Calculated properties

Crystal	Symmetry	Method	Result	experiment
tetragonal CdIn2GeN4	I-42m	HSE06 hybrid DFT	theoretical min. direct gap 1.15 eV	-
tetragonal InGaP2	P-4m2	TASK	theoretical energy gap 2.17 eV	In0.5Ga0.5P (alloy): band gap 1.99 eV (13 K, direct)
Cu3Si	Pmmn	r²SCAN, quasi-harmonic to first order	average linear CTE at 300 K (r2SCAN) 17.0 10⁻⁶/K; r²SCAN mean coefficient of linear thermal expansion (CLTE) between 300 and 1000 K 17.8 10⁻⁶/K; r2SCAN-calculated mean Grüneisen constant at 300 K 2.41; (∂P/∂T)_V at 300 K (r2SCAN) 8.01 MPa/K	Cu3Si (phase not stated): linear thermal expansion coefficient 14.6 10⁻⁶/K
orthorhombic CdZn3Se4	Pmn21	HSE06 hybrid DFT	theoretical min. direct gap 2.21 eV; bandgap calculated with spin–orbit coupling (SOC) 2.07 eV	CdZn3Se4 (alloy, F-43m): band gap 2.46 eV (film, 15 K, photoluminescence)